First-principles data

With PBE0@PBE, we obtain for ZnTe (zinc telluride) (F-43m, No. 216) ((110) plane strained biaxially by -3%, remaining dimensions unchanged) a calculated direct gap Eg,dir of 2.834 eV. As measured, unstrained ZnTe (F-43m) has a band gap of 2.26 eV. With PBE+D3(BJ), we obtain for Se (P3121) (+2% biaxial strain in the (0001) plane) a calculated direct gap Eg,dir of 0.715 eV. Experimentally, unstrained Se (P3221) has a smallest direct gap of 1.95 eV (at an unstated temperature). Calculations on Li2HgGeO4 (C222_1, No. 20) (uniaxial strain ∥ [010]: +1.5%) with DFT-PBE yield a calculated direct gap Eg,dir of 1.587 eV. With HSE06@PBE, we obtain for SiO2 (P6_222, No. 180) (6 GPa) a calculated direct gap Eg,dir of 7.739 eV. Experimentally, SiO2 (P42/mnm) at ambient pressure has an optical gap of 8.75 eV (single crystal, 290 K, optical absorption threshold). Calculations on wurtzite SiC (wurtzite input cell) with PBE0@PBE yield a calculated direct gap Eg,dir of 5.731 eV. Measurements on SiC (cubic, F-43m) find a smallest direct gap of 6.0 eV (300 K). With PBE0@PBE, we obtain for CsCdF2I (Pmmm, No. 47) ((001) plane strained biaxially by +1%, remaining dimensions unchanged) a calculated direct gap Eg,dir of 3.952 eV. Calculations on WSeTe (P3m1, No. 156) with PBE+rVV10L yield a calculated direct gap Eg,dir of 0.386 eV. Calculations on AlIn3O6 (aluminum indium oxide) (R3, No. 146) ((0001)-plane biaxial strain: +0.8%) with HSE03 yield a calculated direct gap Eg,dir of 2.912 eV. With DFT-PBEsol, we obtain for CuPt-type InGaP2 ((0001)-plane biaxial strain: +3%) a calculated direct gap Eg,dir of 0.522 eV. Measurements on unstrained InGaP2 (R3m) find a band gap of 1.8 eV (spontaneously ordered sample, approximate value). Calculations on GeSi2O6 (C2, No. 5) with DFT-HSE06 yield a calculated direct gap Eg,dir of 6.494 eV. Calculations on LuScO3 (lutetium scandium oxide) (P3m1, No. 156) with DFT-PBEsol (remark: doubtful) yield a calculated direct gap Eg,dir of 4.152 eV. With PBE+D3(BJ), we obtain for CdZnO2 (cadmium zinc oxide) (Pmc2_1, No. 26) a calculated direct gap Eg,dir of 0.192 eV.